Within r2SCAN meta-GGA, trigonal Co₉Cu₅ in No. 156 (remark: doubtful: it includes the strain energy of another functional's geometry) is found to have a formation enthalpy of 0.08 eV atom⁻¹.
cubic NiS in No. 216 was studied in DFT (PBE), where its volume equals 16.1 Å³ per atom. When NiS (R3m) is measured, the volume is 13.96 Å³/atom (diffraction).
Within PET-MAD-S 1.6 (machine-learned potential), trigonal GaSc₂N₃ in No. 156 is found to have an elastic stiffness c44 of 74.14 GPa, a νH of 0.352, a speed of sound (longitudinal, polycrystalline) of 6.574 km s⁻¹, a polycrystalline shear wave velocity of 3.140 km s⁻¹ and a Debye temperature derived from elastic moduli of 444.1 K.
Within HSE06 hybrid DFT, rhombohedral SmYO₂F₂ in No. 160 is found to have a maximum local spin moment of 4.887 μB.
Within RPBE, hexagonal Co₄SiGe in No. 187 is found to have a volume of 11.4 Å³ per atom.
Within DFT-LDA, monoclinic YLuCl₆ in No. 5 ([100] axis strained by +1%, remaining dimensions unchanged) is found to have a calculated band gap Eg of 4.48 eV.
rhombohedral W₃Mo in No. 166 (under biaxial strain of +1% in the (0001) plane) was studied in optB88-vdW, where its calculated band gap Eg equals 0.00 eV.
trigonal Hg₃Zn₃STe₅ in No. 156 was studied in DFT-LDA (remark: doubtful: it includes the strain energy of another functional's geometry), where its formation enthalpy equals -0.25 eV atom⁻¹.
hexagonal Cr₃BC₂ in No. 186 was studied in DFT (PBE), where its net magnetic moment μ equals 0.00 μ_B/atom.
SiO2 in P6422 (-0.75% uniaxial strain along [1-100]) was studied in non-SCC DFTB (tight binding), where its energy relative to the unstrained structure equals 0.279 meV/atom and its σ_uniaxial (tensile > 0) equals -0.915 GPa.
tetragonal Pb₂HfTiO₆ in No. 123 was studied in PBE+U, where its volume equals 13.5 Å³ per atom.
Within LAK, tetragonal MnFeNi₆ in No. 123 is found to have a net magnetic moment μ of 1.40 μ_B/atom.
Cu2TaNbS6 in Pmc21 was studied in DFT (PBE), where its cell parameter a equals 3.519 Å, its b-axis lattice constant equals 11.98 Å, its unit-cell edge length c equals 9.622 Å, its calculated density equals 4.857 g/cm³, its mean nearest-neighbor separation equals 2.292 Å and its minimum first-shell distance around Ta equals 2.297 Å.
SnSi5C6 in P31m was studied in DFT (PBEsol), where its B0 equals 206 GPa.
trigonal Ge₂SbGaTe₅ in No. 156 (P3m1 atomic arrangement with 20% mixed pairs) was studied in SCAN, where its density of electronic states g(E) within roughly 0.4 eV on either side of the Fermi level equals 0.358 states/eV per atom.
La₂Ti₂O₇ pyrochlore (under biaxial strain of +1% in the (001) plane) was studied in DFT (PBE), where its directionally averaged hole effective mass (harmonic mean) equals 0.665 mₑ, its energy relative to the unstrained structure equals 2.219 meV/atom and its ⟨σ∥⟩ (tension positive) equals 2.908 GPa.